{"formula": "Mn₃Ge", "sg": "Fm3̄m, no. 225", "expt.": "Mn3Ge (D0_19, P63/mmc): ordered moment = 2.4 μB (for Mn, 77 K, composition Mn3.4Ge)", "xc": "LDA", "density of states within about 0.2 eV of the Fermi level [states/eV per atom]": 0.976, "mean Fermi velocity [10⁵ m/s]": 2.154, "spin polarisation near the Fermi level [%]": 23.65, "largest spin moment on one atom [μB]": 3.088}
{"formula": "LaScNi2Al4", "sg": "Amm2", "xc": "HSE06", "remark": "doubtful: it includes the strain energy of another functional's geometry", "energy of formation [eV/atom]": -0.6}
{"formula": "RbLiBr₂", "sg": "Immm, no. 71", "case": "pressure: 6 GPa", "xc": "DD-RSH-CAM", "calculated band gap [eV]": 7.3}
{"formula": "In₃Ga₃Sb₂As₂P₂", "sg": "Cm, no. 8", "xc": "r²SCAN+D3(BJ)-ATM", "volume [Å³/atom]": 26}
{"formula": "ZrMoNi2Ge4", "sg": "P4mm", "xc": "MACE-MPA-0 (machine-learned potential)", "elastic constant C44 [GPa]": 91.38, "Poisson's ratio (Hill average)": 0.284, "longitudinal speed of sound in a polycrystal [km/s]": 5.255, "transverse speed of sound in a polycrystal [km/s]": 2.888, "elastic Debye temperature [K]": 383.9}
{"formula": "MgZn₃S₄", "sg": "R3m, no. 160", "case": "lattice fixed to that of MgZn₃Se₄", "expt.": "Zn0.75Mg0.25S (alloy, P63mc): band gap = 3.95 eV (film, 300 K, optical transmission)", "xc": "r2SCAN", "calculated smallest direct gap [eV]": 2.194}
{"formula": "CuGaSeTe", "sg": "Cc, no. 9", "xc": "HISS", "mean electron mass [m_e]": 0.13}
{"formula": "CaMg₂Cu₄", "sg": "I4/mmm, no. 139", "xc": "PBEsol", "energy of formation [eV/atom]": -0.1}
{"formula": "Al₅AsSb₄", "sg": "R3m, no. 160", "case": "pressure: 6 GPa", "xc": "AM05", "volume [Å³/atom]": 26}
{"formula": "BiSbSeTe₂", "sg": "P2/m, no. 10", "xc": "r²SCAN+D3(BJ)", "hole mass (harmonic mean over directions) [m_e]": 0.140}
{"formula": "Si₅CGe₄", "sg": "I4̄m2, no. 119", "xc": "HSE06", "volume [Å³/atom]": 19}
{"formula": "Mg₄SnTe₅", "sg": "Immm, no. 71", "xc": "PET-OMAD-S (machine-learned potential)", "remark": "without LO-TO splitting", "top optical phonon [cm-1]": 222}